[PBEsol] Mn4SnSb3 in P-6m2, spins 120° spiral: calculated band gap = 0.00 eV
[HSE06] ordered LaScHf0.5Zr0.5Pt2 in #21: volume = 23.0 Å³/atom
[WC+SOC] ZrWTi2Si4 in #47: calculated band gap = 0.00 eV
[PBEsol] ZrFe6Ge4Si2 in #191 (remark: doubtful): energy of formation = -0.46 eV/atom
[HSE06] LaRuMnSi2 in I-4m2: calculated band gap = 0.00 eV
[PBEsol] AgAu3Sb in #15 (remark: without LO-TO splitting): top optical phonon = 140 cm-1
[r²SCAN+rVV10] Hf4Pt4AlInSb2 in I-4: calculated band gap = 1.07 eV
[r²SCAN-L] Mn5In2Al in #139: density of states within about 0.2 eV of the Fermi level = 0.623 states/eV per atom, spin polarisation near the Fermi level = -22.61 %, largest spin moment on one atom = 2.588 μB
[PBEsol] NpSn3 in Pm-3m: net moment = 0.00 μB/atom
[HSE06] SrMnO3 in R-3c, spins alternating (0001) planes: calculated smallest direct gap = 1.987 eV, largest spin moment on one atom = 2.653 μB, energy relative to the ferromagnetic start = -90.16 meV per Mn atom; vs observed: SrMnO3 (4H hexagonal perovskite, P63/mmc): band gap 2.5 eV (film, UV-Vis transmission); SrMnO3 (cubic perovskite, Pm-3m): ordered moment 2.6 μB (for Mn)
[r2SCAN] ordered PbSn0.5Si0.5P2 in #82: energy of formation = 0.02 eV/atom
[PBEsol] Nb8CuNi3Al12 in #166: volume = 14.7 Å³/atom
[r2SCAN] MnCo2Ni8 in C2/m: density of states within about 0.4 eV of the Fermi level = 0.882 states/eV per atom, spin polarisation near the Fermi level = -66.86 %, largest spin moment on one atom = 3.533 μB
[HSE06] Ba2SbAsO6 in #8: calculated smallest direct gap = 1.773 eV, median energy of the optical transitions = 7.994 eV
[BLYP] Zr3Pd2Si4 in #12: density of states within about 0.2 eV of the Fermi level = 0.394 states/eV per atom
[PET-OMat-S (machine-learned potential)] LuMnOTe2 in C2/m (remark: without LO-TO splitting): top optical phonon = 457 cm-1